When monoclinic Li₅SbO₅ (C2/m) is calculated with DFT (PBE), the V/N is 10 Å³/atom. In the lab, it shows a volume of 9.64 Å³/atom (diffraction). When tetragonal Cs₂Tl₂BrCl₅ (I4mm) (uniaxial ε_[100] = -3.6%, ε⊥ = 0) is calculated with DFT (PBEsol), the mean nearest-neighbour (NN) spacing is 2.862 Å, the distance from thallium to the closest atom in its first coordination shell is 2.582 Å and the longest Tl–X distance (X = first-shell neighbor) is 3.065 Å. We ran DFT (r2SCAN) on orthorhombic Zn₇S₆Se (Imm2) and found that its calculated min. direct gap is 2.390 eV. When tetragonal Li₂SrTa₂S₇ (I4/mmm) is calculated with DFT (PBE), the V/N is 21 Å³/atom. We ran PBE+D3(BJ) on trigonal W₂S₃Se (P3m1) (uniaxial ε_[112̄0] = +3%, ε⊥ = 0) and found that its mean nearest-neighbour (NN) spacing is 2.427 Å, its distance from sulfur to the closest atom in its first coordination shell is 2.404 Å and its longest S–X distance (X = first-shell neighbor) is 2.432 Å. When rhombohedral iron platinum (R3̄m) is calculated with MEAM (force field), the V/N is 14 Å³/atom. Experimentally, FePt (P4/mmm) has a volume of 13.70 Å³/atom (diffraction). We ran DFT (PBE) on an atomically thin sheet of CuSnO₂ (+2% uniaxial strain along the shortest lattice vector, other dimensions fixed) (remark: doubtful) and found that its DOS near EF (about ±0.2 eV) is 0.244 states/eV per atom. We ran DFT (PBEsol) on tetragonal CdHgS₂ (P4̄m2) and found that its unit-cell edge length a is 4.151 Å, its unit cell dimension c is 5.841 Å, its density ρ is 6.223 g cm⁻³, its mean nearest-neighbour (NN) spacing is 2.532 Å, its distance from cadmium to the closest atom in its first coordination shell is 2.527 Å and its longest Cd–X distance (X = first-shell neighbor) is 2.527 Å. When zincblende SnGe (+3% isotropic strain within the (001) plane) is calculated with DFT-LDA, the V/N is 28 Å³/atom. When rhombohedral Y₂ScInN₄ (R3m) is calculated with DFT-LDA (remark: doubtful: it includes the strain energy of another functional's geometry), the E_form is -1.6 eV per atom. We ran PET-OMat-S (machine-learned potential) on FeSi-type RuSi (P213) and found that its wavenumber of the lowest-lying optical phonon at the Brillouin zone centre (negative if imaginary) is 131.0 cm-1. When YPtBi (F-43m) (+2% uniaxial strain along [111]) is calculated with RPBE, the V/N is 26 Å³/atom. When W2NbMoGe2Si6 (Pm) (-1% biaxial strain in the (001) plane) is calculated with PET-MAD-S 1.6 (machine-learned potential), the total energy per atom referenced to zero strain is 3.452 meV per atom and the mean biaxial stress (tension positive) is -4.063 GPa. When monoclinic HgZnS₂ (Cm) (+1.6% biaxial (001) strain at constant perpendicular cell length) is calculated with DFT (r2SCAN), the mean nearest-neighbour (NN) spacing is 2.413 Å, the distance from mercury to the closest atom in its first coordination shell is 2.565 Å and the longest Hg–X distance (X = first-shell neighbor) is 2.606 Å. We ran DFT-LDA on trigonal AuTlAsCl (P3m1) (pressure: 1 GPa) and found that its DOS near EF (about ±0.2 eV) is 0.607 states/eV per atom. When tetragonal HfCoNiSi₂ (I4̄m2) is calculated with MACE-MPA-0 (machine-learned potential), the configurational energy (P4/nmm ordering taken as zero) is 11.88 meV per atom.